{"compound": "TiO₂", "space_group": "Pnma, orthorhombic", "method": "r²SCAN+D3(BJ)-ATM", "calculated band gap [eV]": 2.90, "experiment": "TiO2 (anatase, I41/amd): band gap = 3.2 eV (bulk)"}
{"compound": "Al₇InAs₅Sb₃", "space_group": "R3m, rhombohedral", "method": "PBE0+SOC", "calculated band gap [eV]": 1.69}
{"compound": "LaCa₂N₂", "space_group": "R3̄m, rhombohedral", "method": "HSE12", "calculated band gap [eV]": 0.00}
{"compound": "Co₂YLa", "space_group": "Amm2, orthorhombic", "method": "optB86b-vdW", "calculated band gap [eV]": 0.00}
{"compound": "γ′-Co₃Ti", "system": "+0.75% biaxial strain in the (001) plane", "method": "LDA (VWN)", "calculated band gap [eV]": 0.00}
{"compound": "Ag₂CuSr₃As₃", "space_group": "R32, rhombohedral", "system": "at 4 GPa", "method": "DFT-PBEsol", "calculated band gap [eV]": 0.00}
{"compound": "SnPb3STe3", "space_group": "Pmm2", "method": "hybrid DFT (HSE06)", "calculated band gap [eV]": 0.46}
{"compound": "Mg4Au2In", "space_group": "R-3m", "method": "BEEF-vdW", "calculated band gap [eV]": 0.00}
{"compound": "TlNaFr₂F₆", "space_group": "Fm3̄m, cubic", "method": "hybrid DFT (HSE06)", "calculated band gap [eV]": 5.56}
{"compound": "Bi₂CaBaO₄I₂", "space_group": "Amm2, orthorhombic", "system": "+3% biaxial strain in the (001) plane", "method": "MS-B86bl", "calculated band gap [eV]": 2.92}
{"compound": "Zn₅Ta", "space_group": "P6̄2m, hexagonal", "method": "DFT-PBEsol", "calculated band gap [eV]": 0.00}
{"compound": "AlCuAu₂", "space_group": "P4/mmm, tetragonal", "system": "on the lattice of Pt2CuAl", "method": "LDA (VWN)", "calculated band gap [eV]": 0.00}
{"compound": "CsYTe2", "space_group": "P63/mmc", "method": "DFT (LDA)", "calculated band gap [eV]": 1.02}
{"compound": "MgSe", "space_group": "P4/nmm, tetragonal", "method": "HLE17", "calculated band gap [eV]": 3.00, "experiment": "MgSe (zinc blende, F-43m): band gap = 4.05 eV (300 K)"}
{"compound": "TaSi", "space_group": "I4₁/amd, tetragonal", "method": "hybrid DFT (HSE06)", "calculated band gap [eV]": 0.00}
{"compound": "chalcopyrite CdGeAs₂", "method": "hybrid DFT (HSE06)", "calculated band gap [eV]": 0.46, "experiment": "band gap = 0.57 eV"}